First-principles data

PtPdNi2Si4 in Pm, (001) biaxial strain, ε_∥ = +2.4%, ε_⊥ = 0 / DFT (r2SCAN) / density of states within about 0.2 eV of the Fermi level 0.249 states/eV per atom / energy relative to the unstrained cell 17.92 meV/atom / mean in-plane stress, positive in tension 8.554 GPa
HfVO4 in P-4m2 / DFT-PBE / largest spin moment on one atom 0.872 μB
SiGe7 in Cm, (010) biaxial strain, ε_∥ = +2%, ε_⊥ = 0 / Tersoff (force field) / energy relative to the unstrained cell 10.43 meV/atom / mean in-plane stress, positive in tension 3.585 GPa
SrCa2F6 in P-3m1, -3.6% biaxial strain in the (0001) plane, other dimensions held / PET-MAD-S 1.6 (machine-learned potential) / energy relative to the unstrained cell 23.11 meV/atom / mean in-plane stress, positive in tension -7.739 GPa
ZrSi in Cmmm / DFT-PBEsol / density of states within about 0.2 eV of the Fermi level 0.468 states/eV per atom
AlBN2 in P3m1 / DFT (r2SCAN) / electron effective mass 0.92 electron masses
In2Ga3P2As3 in Imm2, under uniaxial strain of -4.5% in the [001] direction, other dimensions fixed / DFT-PBEsol / hole mass (harmonic mean over directions) 0.114 m_e / energy relative to the unstrained cell 16.50 meV/atom / uniaxial stress, positive in tension -4.914 GPa
rhombohedral potassium metaniobate in R3m, +1% isotropic strain within the (0001) plane / DFT-PBEsol / volume 13.0 Å³ per atom; vs lab value: unstrained KNbO3 (P4mm): volume 12.98 Å³/atom (diffraction)
Be2RuPt in P4/mmm, at 2 GPa / DFT-PBE / density of states within about 0.2 eV of the Fermi level 0.587 states/eV per atom / mean Fermi velocity 4.994 10⁵ m/s
Y2Ni3PCl in R3m / MS2 / density of states within about 0.2 eV of the Fermi level 0.494 states/eV per atom
SnGeSi2O8 in Cmm2 / MACE-MPA-0+D3(BJ) (machine-learned potential) / formation energy -2.33 eV per atom
Na2H3CO4F in P21/m / SevenNet-0 (machine-learned potential) / volume 10.4 Å³ per atom
Ga4TeSe2S in P3m1 / DFT (LDA) (remark: doubtful: the gap is so narrow that the bands may be inverted) / electron effective mass 0.10 electron masses
InYAl2N4 in P-42m, (110) biaxial strain, ε_∥ = +1.5%, ε_⊥ = 0 / DFT-PBEsol / hole mass (harmonic mean over directions) 1.437 m_e
SnSi6C7 in R3m / GFN1-xTB (tight binding) / electron effective mass 0.82 electron masses
GeSc2SeTe3 in Imm2, -1.5% uniaxial strain along [010] / PET-OMAD-S+D3(BJ) (machine-learned potential) / energy relative to the unstrained cell 2.912 meV/atom / uniaxial stress, positive in tension -2.524 GPa
FeCoPd2 in F-43m, in the FeCoNi2 lattice / DFT-PBE / magnetic moment 1.24 μB per atom
HfZrN2 in P4mm, -1% isotropic strain within the (001) plane / DFT-PBEsol / strain normal to the (001) plane 0.373 %
CuPt-ordered Ga2PAs, under uniaxial strain of +3% in the [0001] direction / r²SCAN+D3(BJ) / volume 21.8 Å³ per atom
MgZn2O3 in I-4m2, +1% biaxial strain in the (100) plane / rigid-ion Morse (force field) / energy relative to the unstrained cell 1.570 meV/atom / mean in-plane stress, positive in tension 2.146 GPa
GeSi2O6 in C2, under uniaxial strain of +2% in the [001] direction, other dimensions fixed / DFT-PBEsol / energy relative to the unstrained cell 1.435 meV/atom / uniaxial stress, positive in tension 1.872 GPa
Heusler MnNi2Si / WC / density of states within about 0.2 eV of the Fermi level 0.698 states/eV per atom / mean Fermi velocity 3.823 10⁵ m/s / spin polarisation near the Fermi level -30.14 % / largest spin moment on one atom 3.090 μB
Al2NP in R3m, in the Ga2NP lattice / optB88-vdW / calculated band gap 0.00 eV
HfGeSi4N8 in R3m, -3% biaxial strain in the (10-10) plane, other dimensions held / GFN1-xTB (tight binding) / hole mass (harmonic mean over directions) 1.109 m_e / energy relative to the unstrained cell 29.99 meV/atom / mean in-plane stress, positive in tension -17.89 GPa
SnGe8Si in Cm, +3% isotropic strain within the (001) plane / DFT-PBEsol / lattice constant a 13.84 Å / lattice constant b 4.181 Å / lattice constant c 9.920 Å / density 4.928 g/cm³ / mean distance to the nearest neighbour 2.476 Å / shortest distance from Sn to its first shell of neighbours 2.618 Å
pyrochlore Y2Mn2O7, -1.5% isotropic strain within the (001) plane / DFT-PBEsol (remark: doubtful) / hole mass (harmonic mean over directions) 1.874 m_e
Ba2BiTaS6 in Fm-3m, at 8 gigapascals / HSE06@PBE / calculated band gap 1.45 eV
CdPbSSe in R3m, -0.8% biaxial strain in the (0001) plane / CHGNet 0.3.0 (machine-learned potential) / energy relative to the unstrained cell 0.426 meV/atom / mean in-plane stress, positive in tension -0.324 GPa
AsScSeTe2 in R3m / PET-OMAD-S+D3(BJ) (machine-learned potential) / bulk modulus 60 GPa
Li2AlInTe4 in I-4 / mBJ / hole mass (harmonic mean over directions) 0.583 m_e
Ge3Si3N8 in Pm, +1.5% isotropic strain within the (001) plane / MACE-MPA-0+D3(BJ) (machine-learned potential) / energy relative to the unstrained cell 6.092 meV/atom / mean in-plane stress, positive in tension 5.560 GPa
wurtzite cadmium monosulfide, +2.4% isotropic strain within the (11-20) plane / DFT (LDA) / volume 24.2 Å³ per atom; vs lab value: unstrained CdS (P63mc): volume 25.12 Å³/atom (diffraction)